{"formula": "FeB-type MnB", "sg": "Pnma", "case": "P = 1.5 GPa", "observed": "MnB (Pnma) at ambient pressure: volume = 8.58 Å³/atom (diffraction)", "xc": "PET-OMat-S (machine-learned potential)", "mean atomic volume [Å³ per atom]": 8.3}
{"formula": "AgMnNiF6", "sg": "P42nm", "xc": "PBE+U", "E_f [eV atom⁻¹]": -2.25}
{"formula": "L12 CuNi₃", "xc": "SevenNet-0 (machine-learned potential)", "bulk modulus B [GPa]": 183}
{"formula": "wurtzite AlSb", "observed": "AlSb (zincblende, F-43m): band gap = 1.62 eV", "xc": "GW (G0W0 from PBE)", "theoretical bandgap [eV]": 1.70}
{"formula": "HfTa₂NbC₄", "sg": "Cmmm", "case": "uniaxial strain ε = +3% along [100]", "xc": "PBE", "mean atomic volume [Å³ per atom]": 11.7}
{"formula": "Sr₂HfNbO₆", "sg": "P4/mmm", "case": "P = 3 GPa", "xc": "PBEsol", "mean atomic volume [Å³ per atom]": 13.2}
{"formula": "Pb₂SbI", "sg": "P4/mmm", "xc": "PET-MAD-S 1.6 (machine-learned potential)", "mean atomic volume [Å³ per atom]": 35.2}
{"formula": "Zn4HgS5", "sg": "I-4m2", "case": "on the lattice of Cd4HgS5", "xc": "PBE", "theoretical bandgap [eV]": 0.58}